DFT results

formula; space group; functional; cell volume per atom [Å^3/atom]; experiment
F3HNa4; Pm-3m; PET-OMAD-S (machine-learned potential); 13; -
rock-salt LaP; Fm-3m; DFT (LDA); 26; volume 27.18 Å³/atom (diffraction)